DFT results

| Compound | Space group | System | Theory | V/N [Å³ per atom] | experiment |
|---|---|---|---|---|---|
| MnB2 | P6/mmm | - | revTPSS | 7.5 | volume 7.92 Å³/atom (diffraction) |
| BaVSe$_{4}$ | P4/nbm, tetragonal | - | r2SCAN | 33.1 | - |
| Cu$_{2}$SnO$_{4}$ | I4$_{1}$/amd, tetragonal | - | r2SCAN+U | 11.8 | - |
| ScTi$_{3}$N$_{5}$ | Cmcm, orthorhombic | - | r2SCAN+rVV10 | 10.1 | - |
| Mg$_{4}$Sb$_{3}$As$_{5}$ | Cm, monoclinic | - | r2SCAN+rVV10 | 23.5 | - |
| indium antimonide | P$\bar{3}$m1, trigonal | - | r2SCAN+rVV10 | 35.0 | InSb (F-43m): volume 34.12 Å³/atom (diffraction) |
| Cr$_{5}$Ge | I4/mmm, tetragonal | - | r2SCAN | 13.1 | - |
| Sr$_{4}$O$_{3}$ | P4/nmm, tetragonal | - | r2SCAN | 21.6 | - |
| HfNiAs2 | C2/m | - | r2SCAN+rVV10 | 17.5 | - |
| V$_{2}$CrB$_{5}$ | Cmcm, orthorhombic | - | r2SCAN | 7.9 | - |
| Sc$_{3}$TiMnP$_{5}$ | P3m1, trigonal | - | r2SCAN+rVV10 | 17.3 | - |
| NiFeHTeO$_{6}$ | Pc, monoclinic | - | r2SCAN+U | 9.9 | - |
| Cu$_{3}$CdO$_{4}$ | Pm$\bar{3}$n, cubic | - | r2SCAN+U | 10.7 | - |
| pentanickel tetraphosphide | P3m1, trigonal | - | r2SCAN | 12.8 | Ni5P4 (P63mc): volume 12.20 Å³/atom (293 K, diffraction) |
| ZrN2O5 | P-1 | - | HSE06+D3 | 13.0 | - |
| Sr$_{2}$ZnSiS$_{5}$ | P2$_{1}$, monoclinic | - | r2SCAN | 23.5 | - |
| Ga$_{7}$RuO$_{7}$ | P2$_{1}$/c, monoclinic | nonmagnetic calculation | r2SCAN | 11.1 | - |
| Ni$_{3}$RuSb$_{3}$ | P6$_{3}$/mmc, hexagonal | - | r2SCAN+rVV10 | 16.9 | - |
| PdSnS$_{3}$ | Pbam, orthorhombic | - | r2SCAN+rVV10 | 23.9 | - |
| LuFeCuGe2 | I-4m2 | - | PBEsol | 15.7 | - |
| Rb$_{2}$PaCl$_{6}$ | Fm$\bar{3}$m, cubic | - | HSEsol | 31.9 | - |
| ZrRuF$_{8}$ | P2/m, monoclinic | - | r2SCAN+rVV10 | 13.0 | - |
| SiB$_{2}$O$_{5}$ | C222$_{1}$, orthorhombic | nonmagnetic calculation | r2SCAN+rVV10 | 11.4 | - |
| HfSn$_{3}$O$_{5}$ | P2$_{1}$/c, monoclinic | - | r2SCAN+rVV10 | 16.0 | - |